Calculated properties

Crystal & Symmetry & Functional & Result & measured \\
\hline
lithium hexafluoroferrate (Li3FeF6) & Pna21, #33 & r2SCAN+U and HSE06 & elastic stiffness C11 85.4 GPa; elastic stiffness C12 40.8 GPa; elastic stiffness C13 33.9 GPa; elastic stiffness C22 110 GPa; elastic stiffness C23 44.4 GPa; elastic stiffness C33 128 GPa & - \\
Y3MnGaS7 & P63 & r2SCAN and HSE06 & elastic stiffness C11 112 GPa; elastic stiffness C12 33.9 GPa; elastic stiffness C13 42.3 GPa; elastic stiffness C33 101 GPa; elastic stiffness C44 42.0 GPa & - \\
FeScIn2O6 & R3, #146 & r2SCAN+U and HSE06 & elastic stiffness C15 5.2 GPa & - \\
Sb2TeSe2 & R3m, #160 & r2SCAN+rVV10 and r2SCAN & elastic stiffness C11 86.9 GPa; elastic stiffness C12 24.4 GPa; elastic stiffness C13 19.2 GPa; elastic stiffness C33 36.0 GPa; elastic stiffness C44 17.6 GPa; elastic stiffness C14 -9.1 GPa & - \\
VRhSn & F-43m, #216 & DFT-r2SCAN & elastic stiffness C11 231 GPa; elastic stiffness C12 128 GPa; elastic stiffness C44 50.7 GPa & - \\
In2Se5 & Cc, #9 & r2SCAN+rVV10 and r2SCAN & elastic stiffness C46 -0.2 GPa & - \\
TeSe2 & C2, #5 & r2SCAN+rVV10 and r2SCAN & elastic stiffness C44 28.9 GPa; elastic stiffness C55 25.3 GPa; elastic stiffness C66 10.8 GPa; elastic stiffness C15 6.8 GPa; elastic stiffness C25 -8.4 GPa; elastic stiffness C35 2.8 GPa & - \\
Ba2MgSbAs & Cmc21 & r2SCAN+rVV10 and r2SCAN & elastic stiffness C11 75.9 GPa; elastic stiffness C12 24.1 GPa; elastic stiffness C13 22.7 GPa; elastic stiffness C22 55.5 GPa; elastic stiffness C23 27.3 GPa; elastic stiffness C33 37.5 GPa & - \\
BiZnO3 & R3, #146 & DFT-r2SCAN & elastic stiffness C15 -20.1 GPa & - \\
orthorhombic potassium thioantimonate & - & r2SCAN+rVV10 and r2SCAN & elastic stiffness C44 8.2 GPa; elastic stiffness C55 0.8 GPa; elastic stiffness C66 5.3 GPa & - \\
MgP2 & Pna21, #33 & DFT-r2SCAN & elastic stiffness C44 37.2 GPa; elastic stiffness C55 25.9 GPa; elastic stiffness C66 23.2 GPa & - \\
MgBe2Se3 & Cc & DFT-r2SCAN & elastic stiffness C46 -10.7 GPa & - \\
Cd4Se3S & Pmn21 & r2SCAN+rVV10 and r2SCAN & elastic stiffness C44 12.4 GPa; elastic stiffness C55 12.5 GPa; elastic stiffness C66 13.5 GPa & - \\
SrFeRuO6 & P312, #149 & r2SCAN+U and HSE06 & elastic stiffness C11 220 GPa; elastic stiffness C12 104 GPa; elastic stiffness C13 63.9 GPa; elastic stiffness C33 116 GPa; elastic stiffness C44 41.9 GPa; elastic stiffness C15 -17.3 GPa & - \\
CdBeS2 & Pna21, #33 & DFT-r2SCAN & elastic stiffness C44 32.6 GPa; elastic stiffness C55 27.6 GPa; elastic stiffness C66 36.5 GPa & - \\
GaAlSe3 & Cmc21, #36 & r2SCAN+rVV10 and r2SCAN & elastic stiffness C11 116 GPa; elastic stiffness C12 17.9 GPa; elastic stiffness C13 30.3 GPa; elastic stiffness C22 39.7 GPa; elastic stiffness C23 7.1 GPa; elastic stiffness C33 150 GPa & - \\
CdBeTe2 & Cm, #8 & r2SCAN+rVV10 and r2SCAN & elastic stiffness C46 6.0 GPa & - \\
ScTaSi2O8 & I-4m2, #119 & DFT-r2SCAN & elastic stiffness C11 441 GPa; elastic stiffness C12 78.7 GPa; elastic stiffness C13 158 GPa; elastic stiffness C33 511 GPa; elastic stiffness C44 116 GPa; elastic stiffness C66 60.3 GPa & - \\
LaAgTa2O7 & I-4m2, #119 & DFT-r2SCAN & elastic stiffness C11 293 GPa; elastic stiffness C12 35.3 GPa; elastic stiffness C13 76.6 GPa; elastic stiffness C33 121 GPa; elastic stiffness C44 7.4 GPa; elastic stiffness C66 65.8 GPa & - \\
CaZrGe2O7 & C2, #5 & DFT-r2SCAN & elastic stiffness C11 218 GPa; elastic stiffness C12 86.1 GPa; elastic stiffness C13 103 GPa; elastic stiffness C22 172 GPa; elastic stiffness C23 111 GPa; elastic stiffness C33 202 GPa & - \\
Ta3SBr7 & Cm, #8 & r2SCAN+rVV10 and r2SCAN & elastic stiffness C11 117 GPa; elastic stiffness C12 32.1 GPa; elastic stiffness C13 10.8 GPa; elastic stiffness C22 116 GPa; elastic stiffness C23 10.4 GPa; elastic stiffness C33 35.9 GPa & - \\
ordered Sr0.5Ca0.5Ga2O4 & Imm2, #44 & DFT-r2SCAN & elastic stiffness C11 147 GPa; elastic stiffness C12 55.0 GPa; elastic stiffness C13 50.1 GPa; elastic stiffness C22 171 GPa; elastic stiffness C23 74.5 GPa; elastic stiffness C33 161 GPa & - \\
Hg3BeTe4 & P-43m, #215 & r2SCAN+rVV10 and r2SCAN & elastic stiffness C11 61.3 GPa; elastic stiffness C12 40.3 GPa; elastic stiffness C44 23.9 GPa & - \\
manganese telluride (MnTe) & F-43m, #216 & r2SCAN+rVV10 and PBEsol+U & elastic stiffness C11 52.3 GPa; elastic stiffness C12 37.4 GPa; elastic stiffness C44 15.5 GPa & MnTe (F-43m): C11 50 GPa (film, Brillouin light scattering), C12 31 GPa (film, Brillouin light scattering), C44 14.7 GPa (film, Brillouin light scattering) \\